First-principles data

formula  space group  system  method  remark  result  expt.
NiAgAl3  R3m  neutral Ni vacancy, 35-atom cell  AM05  -  density of states within about 0.4 eV of the Fermi energy 0.500 states/eV per atom  -
BaSe3  Cmcm  -  hybrid DFT (HSE06)  -  mean atomic volume 34.5 Å³/atom  BaSe3 (P-421m): volume = 28.15 Å³/atom (diffraction)
LaHBr2  P6_3/mmc  two-dimensional (2D) nanosheet, 3 layers  HSE06+D3  -  calculated min. direct gap 5.101 eV  -
LaVO4  I41/a  (001) surface, 14.8 Å film  DFT (r2SCAN)  -  ionization potential 7.07 eV  -
RhPd4Ni4(110)  I4/mmm  22.4 Å film  DFT (r2SCAN)  -  E_vac − EF 4.83 eV  -
RuCo2GeSi2(110)  P4mm  6.1 Å film  DFT-PBEsol  -  magnetic moment per atom 0.00 μB per atom  -
Ta8Ga2AlGeC4  Imm2  -  DFT-PBEsol  -  density of states within about 0.4 eV of the Fermi energy 0.378 states/eV per atom; excess enthalpy over a mechanical mixture of P-6m2 Ta4GaAlC2 and P-6m2 Ta4GaGeC2 9.306 meV/atom  -
Rh2AgSe4  I4_1/amd  Ag_Rh (q = 0), 28-atom cell, from the pure elements  hybrid DFT (HSE06)  doubtful: it includes the strain energy of another functional's geometry  ΔEf 2.54 eV  -
Y2PtSi3  Fmmm  V_Pt (q = 0), 24-atom cell, from the pure elements  r2SCAN+SOC  doubtful: it includes the strain energy of another functional's geometry  ΔEf 3.23 eV  -
KNa2P  Fm-3m  -  vdW-DF-cx  -  harmonic average of the effective mass of holes over crystal directions 0.341 m_e  -
NiPo  P63/mmc  -  DFT (LDA)  -  density of states within about 0.4 eV of the Fermi energy 0.696 states/eV per atom  -
Ba2CuZn7  P-4m2  Ga_Zn (site 2 of 5), 14.3% Ga  DFT (LDA)  -  density of states within about 0.4 eV of the Fermi energy 0.566 states/eV per atom  -
TiNbNi(010)  Ima2  9.1 Å film  r2SCAN+rVV10  -  density of states within about 0.2 eV of the Fermi energy 1.145 states/eV per atom  -
Au3Cu3Ga  P6_3/m  -  PET-OMat-S (machine-learned potential)  -  elastic stiffness constant C44 17.52 GPa; isotropic Poisson ratio (VRH) 0.423; longitudinal wave velocity of the polycrystalline aggregate 3.427 km s⁻¹; transverse acoustic velocity vT in polycrystalline form 1.252 km s⁻¹; Debye temperature (elastic) 171.1 K  -
La2CoPtO6  P21/c  (010) surface, 11.6 Å film  HISS  -  calculated Eg 2.05 eV  -
Y2ScN3(11-20)  P-3m1  8.4 Å film  HSEsol  -  CBM depth below vacuum 2.22 eV  -